Task: estimate the r2SCAN+U result for CaFeScO4 (space group P21/m).
Answer: computed band gap Eg 1.9 eV

Task: estimate the r2SCAN+rVV10 result for BiCu3SnS4 (space group Cm).
Answer: computed band gap Eg 0.2 eV

Q: What does HSE06 give for Ba2AgSb (space group Fm-3m)?
A: The computed band gap Eg is 0.5 eV.

Task: estimate the r2SCAN+rVV10 result for Y2Mn3P4 (space group R-3m).
Answer: computed band gap Eg 0.0 eV

Task: estimate the HSE06 result for LiAlH4 (space group Pban).
Answer: computed band gap Eg 4.0 eV

Q: What does HSE06 give for Rb2CoO3 (space group Cmce)?
A: The computed band gap Eg is 3.1 eV.

Q: What does r2SCAN give for YNbO4 (space group P2/c)?
A: The computed band gap Eg is 3.9 eV.
In experiments on YNbO4 (monoclinic fergusonite, C2/c), the band gap is 4.56 eV (powder, 300 K, diffuse reflectance).

Q: What does GW (G0W0@r2SCAN) give for LuTa7O19 (space group P-6c2)?
A: The computed band gap Eg is 5.2 eV.